Calculated properties

At the vdW-DF-cx level, Mg$_{6}$PtIn$_{2}$ (#189) shows a volume of 21.4 Å^3/atom.
According to AM05, AgSnGaF$_{6}$ (#149) (under 20 GPa pressure) has a volume of 11.8 Å^3/atom.
At the TM level, ZrTaGa (#129) shows a volume of 18.7 Å^3/atom.
At the r2SCAN level, Cd2HgZn3S6 (P3m1) (-2% biaxial strain in the (10-10) plane) shows a volume of 22.0 Å^3/atom.
According to mBEEF, Cd$_{3}$SnSe$_{4}$ (#121) has a volume of 31.5 Å^3/atom.
According to HSE06, SrPtO$_{3}$ (#74) (biaxial ε$_{∥}$ = -1%, (100) plane) has a volume of 12.2 Å^3/atom.
According to r²SCAN+D3(BJ), silver tetrachloroaurate (#15) (biaxial ε$_{∥}$ = -2%, (001) plane) has a volume of 23.9 Å^3/atom. When unstrained AgAuCl4 (C2/c) is measured, the volume is 24.88 Å³/atom (diffraction).
According to PBEsol, tetragonal Ca1 N2 Sn1 (I-42d) has a volume of 15.6 Å^3/atom.
According to PET-OMat-S (machine-learned potential), NbPd (#129) has a volume of 16.9 Å^3/atom.
According to r2SCAN, GeTiO$_{4}$ (#65) has a volume of 9.9 Å^3/atom.
According to PBEsol, In$_{3}$NAs$_{2}$ (#156) (biaxial ε$_{∥}$ = +1%, (10-10) plane) has a volume of 23.8 Å^3/atom.
At the PBEsol level, hexagonal chromium disilicide ([0001] axis strained uniaxially by -1.2%) shows a volume of 11.5 Å^3/atom. Experimentally, unstrained CrSi2 (P6422) has a volume of 12.02 Å³/atom (diffraction).
According to PBEsol, ScAgTe2 (R3m) has a volume of 28.1 Å^3/atom.
According to PET-OMat-S (machine-learned potential), PdAuCuSn$_{2}$ (#156) has a volume of 19.8 Å^3/atom.
At the optB88-vdW level, HfCdGa$_{2}$ (#123) shows a volume of 18.6 Å^3/atom.
According to HISS, Hf$_{2}$Ta$_{2}$CN$_{3}$ (#156) has a volume of 11.1 Å^3/atom.